Compound & Symmetry & System & Theory & Remark & Result & observed \\
\hline
Rh3Cd2In & P4/mmm & - & hybrid DFT (HSE06) & - & lowest optical-branch frequency at the BZ center (negative for an imaginary mode) 94.36 cm-1 & - \\
orthorhombic zinc silicon nitride & Pna21, #33 & - & DFT (PBEsol) & - & median of the energy distribution of optical transitions 8.531 eV & - \\
C12H18Cd2Cl4N6S2 & P-1, #2 & - & B3PW91 & - & computed direct band gap 4.724 eV & - \\
Nb2Sn & I4/mmm, #139 & - & PET-MAD-S 1.6 (machine-learned potential) & - & elastic tensor component C44 69.83 GPa; Voigt-Reuss-Hill Poisson ratio ν_VRH 0.305; polycrystalline longitudinal sound velocity 5.199 km s⁻¹; transverse acoustic velocity v_T in polycrystalline form 2.753 km s⁻¹; θ_D from elastic constants 341.1 K & - \\
AuNCO & R-3, #148 & - & DFT (LDA) & doubtful & directionally averaged hole effective mass (harmonic mean) 3.068 m_e & - \\
Y4BSeS2 & Imma, #74 & Imma-ordered, unlike-pair fraction 62% & PET-MAD-S 1.6 (machine-learned potential) & - & volume per atom 21.7 Å^3/atom & - \\
cobalt phosphoselenide & P21/c, #14 & +1.2% isotropic strain within the (100) plane & TASK & - & computed electronic band gap 0.32 eV & - \\
Ba4TiRuO8 & Cmmm, #65 & -1% [010] uniaxial strain & hybrid DFT (HSE06) & - & computed electronic band gap 1.75 eV & - \\
Kr & Fm-3m & +3% biaxial strain in the (111) plane & DD-RSH-CAM & - & computed electronic band gap 12.59 eV & unstrained Kr (solid): band gap 11.6 eV (ionization to conduction band bottom) \\
FeSn4 & P4/mcc, #124 & - & DFT (PBEsol) & without LO-TO splitting & highest-frequency Γ mode without LO–TO splitting 259 cm-1 & - \\
orthorhombic Bi2Se3 & Pnma & +1.5% biaxial strain in the (001) plane & DFT (r2SCAN) & - & computed electronic band gap 1.18 eV & unstrained Bi2Se3 (tetradymite, R-3m): band gap 0.27 eV (298 K) \\
Li3CeSb2 & P-3m1, #164 & - & B1WC & - & total magnetic moment per atom 0.17 Bohr magnetons per atom & - \\
ZnSn2Se3 & Immm, #71 & - & PET-OMat-S (machine-learned potential) & - & arithmetic mean of the Voigt and Reuss shear moduli 11.27 GPa; Young's modulus (Voigt–Reuss–Hill average) 31.48 GPa; Voigt-Reuss-Hill Poisson ratio ν_VRH 0.397; polycrystalline longitudinal sound velocity 3.325 km s⁻¹; transverse acoustic velocity v_T in polycrystalline form 1.375 km s⁻¹; θ_D from elastic constants 158.3 K & - \\
LaGdNi4Ga2 & P-6m2, #187 & at 8 GPa & hybrid DFT (HSE06) & - & density of states within about 0.2 eV of the Fermi energy 0.438 states/eV per atom; spin polarization near E_F -1.59 %; maximum site-projected spin moment 7.068 μ_B & - \\
AuSnSb & P3m1, #156 & - & DFT (LDA) & - & density of states within about 0.2 eV of the Fermi energy 0.458 states/eV per atom; average Fermi velocity 10.79 10⁵ m/s & - \\
SrNiAl2 & Cmcm & - & hybrid DFT (HSE06) & - & volume per atom 20.8 Å^3/atom & - \\
W3Hf2Ta3C8 & P2/m, #10 & - & DFT (r2SCAN) & - & lowest optical-branch frequency at the BZ center (negative for an imaginary mode) -117.5 cm-1 & - \\
K2MgZrSe3S & P1 & - & DFT (PBEsol) & - & directionally averaged hole effective mass (harmonic mean) 0.565 m_e; energy relative to the ordered Pm structure 4.392 meV atom⁻¹ & - \\
C18H15NO2 & P21, #4 & - & M08-SO & - & computed direct band gap 7.259 eV & - \\
BaMgIn3 & I-4m2, #119 & - & DFT (r2SCAN) & - & a-axis length 4.835 Å; cell length c 12.60 Å; crystallographic density D_x 5.706 g/cc; average nearest-neighbor distance ⟨d_NN⟩ 3.076 Å; shortest In–neighbor distance in the first coordination shell 2.873 Å; maximum first-shell bond length around indium 2.963 Å & - \\
tantalum(V) oxide & Pnma, #62 & - & BEEF-vdW & - & absorption edge at α = 10 μm⁻¹ 3.785 eV; reflectivity at 589 nm 16.11 %; n(589 nm) 2.341; extinction coefficient k at 589 nm 0.000; n(193 nm) 2.011; extinction coefficient k at 193 nm 1.207 & Ta2O5 (phase not stated): refractive index 2.28 (at 400 nm) \\
AgScInAl & Pmmm, #47 & - & WC & - & density of states within about 0.2 eV of the Fermi energy 0.536 states/eV per atom; average Fermi velocity 6.062 10⁵ m/s & - \\
Ga2TeSe4 & I4/m & -1% uniaxial strain along [001] & SCAN+rVV10 & - & volume per atom 25.7 Å^3/atom & - \\
BaCu2O2 & I41/amd, #141 & - & DFT (LDA) & - & directionally averaged hole effective mass (harmonic mean) 0.925 m_e & - \\
RuYF6 & R-3m, #166 & - & DFT (PBEsol) & - & lowest optical-branch frequency at the BZ center (negative for an imaginary mode) -98.11 cm-1 & - \\
Sr2YRuO6 & P4/mmm & - & SevenNet-0 (machine-learned potential) & - & formation enthalpy -2.26 eV per atom & - \\
ordered Cd0.25Hg0.5Zn0.25Te & I-4, #82 & - & hybrid DFT (HSE06) & - & computed electronic band gap 0.80 eV & - \\
Ti3Si2O & C2/m & - & TM & doubtful: it includes the strain energy of another functional's geometry & formation enthalpy -1.09 eV per atom & - \\
kesterite ZnCu2GeSe4 & - & - & SCAN & - & computed direct band gap 0.185 eV & band gap 1.38 eV (powder, diffuse reflectance) \\
Pt3Ni3GeSi2 & I-4m2, #119 & - & MACE-MPA-0 (machine-learned potential) & - & formation enthalpy -0.46 eV per atom & - \\
XeCl4 & I4/m, #87 & at 4 GPa & r²SCAN+D3(BJ)-ATM & - & directionally averaged hole effective mass (harmonic mean) 1.248 m_e & - \\
Ba2SnI6 & R-3m, #166 & - & PBE0 & - & computed direct band gap 3.431 eV & - \\